In the lab, RuS2 (Pa-3) shows a volume of 14.72 Å³/atom (diffraction). Calculations on RuS2 in P42/mnm with HSE06 yield a volume of 16.9 Å^3/atom.
Experimentally, K2CO3 (P21/c) has a volume of 15.71 Å³/atom (diffraction). With r²SCAN, we obtain for monoclinic potassium carbonate (K2CO3) in P21/m a volume of 16.2 Å^3/atom.
Calculations on cubic La2AgGa in Fm-3m with SG4 yield a volume of 26.2 Å^3/atom.
Measurements on WO3 (P21/c) find a volume of 13.22 Å³/atom (diffraction). With HISS, we obtain for WO3 in P6/mmm a volume of 10.3 Å^3/atom.
With r²SCAN, we obtain for Ag4CuIn3 in P3m1 (+0.8% biaxial strain in the (11-20) plane) a volume of 19.1 Å^3/atom.
With MACE-MPA-0 (machine-learned potential), we obtain for CoNiGe2Si2 in R3m a volume of 14.4 Å^3/atom.
Calculations on orthorhombic PtNi5Al6 in Cmmm with MACE-MPA-0 (machine-learned potential) yield a volume of 12.5 Å^3/atom.
With MACE-MPA-0 (machine-learned potential), we obtain for tetragonal RuFeCoGa in P-42m a volume of 12.8 Å^3/atom.